First-principles data

Within DFT (PBEsol), the (100) surface plane of tellurium (Te) (#65) (film thickness 6.8 Å) (remark: doubtful) is found to have an electronic density of states near the Fermi level (within about 0.2 eV) of 0.362 states/eV per atom.
Within DFT (PBE), Hf2CSn MAX phase (remark: doubtful) is found to have an electronic density of states near the Fermi level (within about 0.4 eV) of 0.365 states/eV per atom.
Neutral antisite zinc on the cadmium sublattice in CdZn2S2Se (#44) (30-atom cell, μi = μi(pure element)) was studied in PET-OMAD-S (machine-learned potential), where its defect formation enthalpy ΔHf equals -0.3 eV.
Ti2HfVO8 (#6) was studied in revTPSS, where its total magnetic moment per atom equals 0.1 μB per atom.
Within DFT-LDA, neutral interstitial phosphorus in 2H-aluminum monophosphide (supercell of 36 atoms) (remark: doubtful) is found to have a total magnetization of the cell of 0.491 μB and a highest spin moment of any atom of 0.143 μB.
Within DFT (PBEsol), a (100) thin film of cobalt monogermanide (CoGe) (thickness ~11 Å, Pt replacing the outermost Co atoms) is found to have a computed E_gap of 0.0 eV.
In2AlP3 (#156) was studied in DFT (PBEsol), where its lattice parameter along the a axis equals 4.056 Å and its c-axis lattice parameter equals 9.942 Å.
Cd2PI (#156) was studied in DFT (r2SCAN), where its heat of formation equals -0.4 eV per atom.
Within DFT (r2SCAN), Sb substituting for Se (next to 3 Hg and 1 Zn) in HgZnSe2 (P3m1) (1 in 16) is found to have a substitutional energy of 1.5 eV.
The (110) surface of TiCo (Pm-3m) (10.4 Å film) was studied in DFT (PBEsol) (remark: doubtful), where its spin polarization near the Fermi level equals 1.44 %.
Within r2SCAN+D3(BJ), 1T-titanium(IV) selenide is found to have a lattice parameter along the a axis of 3.535 Å, a c-axis lattice parameter of 6.035 Å, a density of 5.233 g/cm³, an average nearest-neighbor distance ⟨dNN⟩ of 2.546 Å and a mean layer spacing of 6.035 Å. As measured, it has a = 3.536, c = 6.021 Å (powder X-ray diffraction) and a density of 5.26 g/cm³ (hexagonal).
Within DFT (r2SCAN), gallium substituting for silicon (site 1 of 4) in Ge2Si2C (#160) (dopant: Ga, 8.33%) is found to have an electronic density of states near the Fermi level (within about 0.4 eV) of 0.139 states/eV per atom.
Within DFT (PBEsol), neutral antisite tungsten on the tellurium sublattice in a sheet of tungsten(IV) telluride (WTe2) (in the tungsten-rich limit, using a cell of 36 atoms) is found to have a defect formation enthalpy ΔHf of 4.6 eV.
Within DFT-LDA, the InGa2Al2As5(010) surface (#44) (film thickness 4.0 Å) is found to have a surface formation energy of 0.7 J/m².
Within PET-OMat-S (machine-learned potential), the (11-20) surface of MgHg2S3 (P3m1) (6.2 Å film) is found to have a surface formation energy of 0.3 J/m².
TiNbMo2 (#12) was studied in DFT (PBE), where its lattice parameter along the a axis equals 5.632 Å, its b equals 8.830 Å and its c-axis lattice parameter equals 2.827 Å.
The (11-20) surface of PdTe2 (P-3m1) (6.1 Å film) was studied in DFT (PBEsol), where its electronic density of states near the Fermi level (within about 0.2 eV) equals 0.388 states/eV per atom.
Within DFT (PBE), a neutral copper interstitial defect in TaWSSe3 (#156) (supercell of 24 atoms) is found to have an electronic density of states near the Fermi level (within about 0.4 eV) of 0.275 states/eV per atom.
Sn2Sc2Te5 (#8) was studied in revPBE, where its harmonic mean of the directional hole effective masses equals 0.218 m₀.
Within DFT-LDA, the tetragonal hafnium dioxide(100) surface (film thickness 7.2 Å) is found to have an E_vac − E_VBM of 6.2 eV.
Within DFT (r2SCAN), the tetragonal zirconium oxide(100) surface (film thickness 9.0 Å) is found to have a computed E_gap of 3.5 eV. Experiment gives bulk ZrO2 (tetragonal, P42/nmc) a band gap of 5.8 eV.
Within DFT-LDA, the (100) surface of GaAlAs2 (C2) (14.2 Å film) (remark: doubtful: it includes the strain energy of another functional's geometry) is found to have a surface formation energy of 0.9 J/m².
the PtAgCu3(11-20) surface (#160) (film thickness 5.5 Å) was studied in DFT (PBE), where its surface formation energy equals 1.4 J/m².
Within PBE+D3, the MgZnSe2(11-20) surface (#160) (film thickness 4.1 Å) is found to have a surface formation energy of 0.6 J/m².
Within DFT (PBE), MgCd2Te3 (#156) is found to have a heat of formation of -0.6 eV per atom.
NaKH2 (P4/mmm) was studied in DFT (PBEsol), where its volume equals 18 Å3/atom.
Within DFT (PBE), a neutral vacant oxygen site (site 2 of 4) in WRu3O8 (#10) (supercell of 24 atoms) is found to have an electronic density of states near the Fermi level (within about 0.4 eV) of 0.669 states/eV per atom.
KLaHfTiO6 (F-43m) was studied in hybrid DFT (HSE06) (remark: doubtful: it includes the strain energy of another functional's geometry), where its formation energy referenced to the Fm-3m phases of KLaTi2O6 and KLaHf2O6 equals 1.523 meV atom⁻¹.
Within r2SCAN+rVV10, phosphorus substituting for selenium (site 4 of 6) in NbWSe3Te (#6) (dopant: P, 16.7%) is found to have an electronic density of states near the Fermi level (within about 0.4 eV) of 0.388 states/eV per atom.
Within DFT-LDA, the (001) surface of rock-salt SiC (Fm-3m) (4.1 Å film) is found to have a computed E_gap of 0.0 eV. In experiments on bulk SiC (phase not stated), the band gap is 3.26 eV.
The (111) surface plane of vacancy-ordered double perovskite rubidium hexachloropalladate(IV) (#225) (film thickness 22.8 Å) was studied in PET-OMAD-S (machine-learned potential), where its surface formation energy equals 0.1 J/m².
Within PBE+D3(BJ), a neutral vacant bismuth site (site 2 of 3) in Bi3SbSeTe5 (#1) (30-atom cell, μi = μi(pure element)) (remark: doubtful) is found to have a defect formation enthalpy ΔHf of 2.3 eV.